DFT results

Formula & Space group & Case & Theory & Remark & Result & measured \\
\hline
PbCuO2 & #129 & - & rev-vdW-DF2 & - & lattice parameter a 3.862 Å; unit-cell edge length c 8.535 Å; mass per unit volume 7.898 g/cm3; mean nearest-neighbour (NN) spacing 2.055 Å; shortest bond length from Pb to its first coordination sphere 2.320 Å; longest Pb bond length in the first coordination shell 2.320 Å & - \\
antiperovskite La3InN & - & (001) in-plane biaxial strain of -1.2% & PBEsol & - & mass per unit volume 7.103 g/cm3; mean nearest-neighbour (NN) spacing 2.718 Å; shortest bond length from In to its first coordination sphere 3.538 Å; longest In bond length in the first coordination shell 3.570 Å; out-of-plane strain normal to (001) 0.623 % & unstrained La3InN (cubic, Pm-3m): density = 6.821 g/cm³ (calculated from X-ray lattice parameter) \\
K2SeOF4 & #63 & - & PBEsol & - & formation energy from the elements -2.16 eV/atom & - \\
Ti4MoCN4 & #160 & - & SCAN & - & cell volume per atom 9.7 A^3/atom & - \\
Nb4CN3 & Pm-3m & - & SCAN & - & calculated Eg 0.00 eV & - \\
Sc3NO3 & #166 & - & PBEsol & doubtful & hole conductivity effective mass (directional harmonic mean) 0.804 mₑ & - \\
tetragonal PbVO3 & - & (110) in-plane biaxial strain of +0.8% & PBEsol & - & DOS within ~0.2 eV of EF 0.370 states/eV per atom; degree of spin polarisation around EF 99.97 %; largest atomic spin magnetic moment 0.963 Bohr magnetons; strain energy per atom 0.401 meV atom⁻¹; average in-plane stress (tensile positive) 1.222 GPa & - \\
InAlGa2N3P & #6 & (001) in-plane biaxial strain of -3% & r2SCAN+rVV10 & - & calculated Eg 0.00 eV & - \\
FeZrPTe2 & - & two-dimensional crystal & PW91 & doubtful & DOS within ~0.2 eV of EF 0.510 states/eV per atom & - \\
Cd5SeTe4 & #160 & (0001) in-plane biaxial strain of +0.8% & bond-order (force field) & - & strain energy per atom 0.979 meV atom⁻¹; average in-plane stress (tensile positive) 0.592 GPa & - \\
lunar caustic & #167 & - & HSE06@PBE & - & calculated Eg 3.21 eV & - \\
tantalum tetratelluride & #124 & - & r²SCAN & - & lattice parameter a 6.625 Å; unit-cell edge length c 6.923 Å; mass per unit volume 7.556 g/cm3; mean nearest-neighbour (NN) spacing 2.892 Å & a = 6.515, c = 6.811 Å (X-ray diffraction) \\
H2YGaO4 & #6 & (001) in-plane biaxial strain of -3% & PBE & - & lattice parameter a 4.543 Å; cell length b 3.186 Å; unit-cell edge length c 5.322 Å; mass per unit volume 4.842 g/cm3; mean nearest-neighbour (NN) spacing 1.425 Å; shortest bond length from H to its first coordination sphere 1.025 Å & - \\
rock-salt MgSe & Fm-3m & +1.5% uniaxial strain along [110], other dimensions held & r²SCAN & - & strain energy per atom 1.801 meV atom⁻¹; σ (uniaxial, tension positive) 1.846 GPa & - \\
CaZrRh6Si4 & #191 & - & PBE & - & cell volume per atom 16.0 A^3/atom & - \\
Ga5Al3Se8 & #156 & - & PET-OMat-S+D3(BJ) (machine-learned potential) & - & formation energy from the elements -0.60 eV/atom & - \\